DFT results

Task: estimate the r²SCAN result for tetragonal SrAu$_{2}$Al$_{2}$(104) surface [P4/nmm, no. 129].
Answer: surface energy per unit area 0.98 J m-2

Task: estimate the an independent-particle absorption spectrum (r2SCAN+U, shifted to HSE06's gap) result for rhombohedral Ni$_{2}$InSbO$_{6}$ [R3, no. 146] (gap: HSE06, wavelength: 589, thickness: 500).
Answer: calculated absorption onset relative to the band gap 0.66 eV, refractive index at 589 nm 2.09 and birefringence Δn at 589 nm 0.027

Q: What does r2SCAN with independent particles and HSE06's gap, where absorption reaches 1 per μm give for monoclinic InGa$_{2}$Sb$_{3}$ [Cc, no. 9]?
A: The photon energy at α = 1 × 10⁴ cm⁻¹ is 0.98 eV.

Q: What does r²SCAN give for hexagonal MoRu$_{3}$ [P$\bar{6}$m2, no. 187]?
A: The electrical resistivity of a square nanowire 8 nm wide at 300 K (r2SCAN, with any SOC correction) is 22.0 μΩ·cm, the electron transport relaxation time τ$_{tr}$ at 300 K (Drude model, r2SCAN, incl. any SOC correction) is 5.5 fs, the phonon contribution to the resistivity at 77 K from Ziman's formula with the r2SCAN functional and any spin-orbit coupling (SOC) correction is 2.37 μΩ·cm, the unscreened plasma frequency (r2SCAN, spin-orbit corrected where applicable) is 7.09 eV, the temperature coefficient of the phonon-limited resistivity at 300 K (r2SCAN, with any spin-orbit correction) is 0.369 % per K and the ρ$_{max}$/ρ$_{min}$ over directions (r2SCAN, SOC-corrected where applicable) is 1.37.

Task: estimate the r2SCAN, from the optical spectrum result for hexagonal Ti$_{3}$SiN$_{2}$ [P6$_{3}$/mmc, no. 194].
Answer: free-carrier plasma frequency ω$_{p}$ 3.23 eV

Q: What does r2SCANh give for NiO [Fm-3m]?
A: The calculated band-gap energy is 4.02 eV.
In the lab, it shows a band gap of 4.0 eV (NaCl type).

Q: What does r²SCAN give for orthorhombic Sc$_{4}$GaS$_{3}$ [Cmmm, no. 65]?
A: The K$_{0}$ is 92 GPa.

Q: What does HSE give for monoclinic Hg$_{3}$ZrSe$_{2}$Br$_{6}$ [P2$_{1}$/c, no. 14]?
A: The calculated band-gap energy is 3.04 eV.

Task: estimate the HSE result for tetragonal Ag$_{2}$CdGeS$_{4}$ [I$\bar{4}$2m, no. 121].
Answer: calculated E$_{g}$ (direct) 1.66 eV, mass density 4.72 g cm⁻³ and E$_{compound}$ − E$_{competing}$ phases 16 meV atom⁻¹
Experiment gives Ag2CdGeS4 (orthorhombic) a density of 4.827 g/cm³ (calculated from X-ray cell). Experiment gives Ag2CdGeS4 (Pna21) a band gap of 2.32 eV (UV/vis/NIR diffuse reflectance).

Q: What does r2SCAN+rVV10 give for orthorhombic MgAu$_{2}$ [Cmcm, no. 63]?
A: The mass density is 13.52 g cm⁻³, the E$_{compound}$ − E$_{competing}$ phases is 4 meV atom⁻¹, the cohesive energy E$_{c}$ is 3.60 eV/atom and the N(E$_{F}$) is 0.25 per eV per atom.

Task: estimate the r²SCAN result for monoclinic HgZn$_{2}$Te$_{3}$ [Cc, no. 9].
Answer: largest principal value of the r2SCAN BTE lattice thermal conductivity tensor at 300 K 1.89 W/(m·K)

Task: estimate the derived from displacements and Berry phases for the dielectric response (r2SCAN+U) result for orthorhombic Na$_{2}$CoGeO$_{4}$ [Pmn2$_{1}$, no. 31].
Answer: average frequency ω$_{avg}$ of the polar lattice vibrations 329 cm-1

Task: estimate the perturbation theory (r2SCAN) result for orthorhombic TiGeTe$_{4}$ [Cmc2$_{1}$, no. 36].
Answer: electronic relative permittivity ε$_{el}$ provided to AMSET 16.9

Q: What does r²SCAN give for tetragonal Nb$_{3}$P(210) surface [P4$_{2}$/n, no. 86]?
A: The surface energy per unit area is 2.29 J m-2.

Q: What does AMSET without the carriers' screening of phonons (r2SCAN's bands fitted to HSE06's, with spin-orbit coupling) give for Li2SiS3 [Cmc21]?
A: The electron mobility at 600 K (AMSET) is 12 cm²/Vs, the peak n-type thermoelectric power factor S²σ at 600 K from AMSET is 6.7 μW/(cm K²), the n-type Seebeck coefficient S (10¹⁹ cm⁻³, 600 K, AMSET) is -414 uV/K, the maximum figure of merit zT under electron doping at 600 K using an assumed lattice thermal conductivity is 0.34, the electron drift mobility along the second-best axis at T = 600 K from AMSET is 11 cm²/Vs and the inverse electron lifetime due to polar phonons in the impurity-free crystal at 600 K is 187.9 per ps.

Q: What does r2SCAN, from the Fermi surface give for rhombohedral TiBi$_{2}$H [R3m, no. 160]?
A: The mean plasma energy ħω_p is 5.70 eV.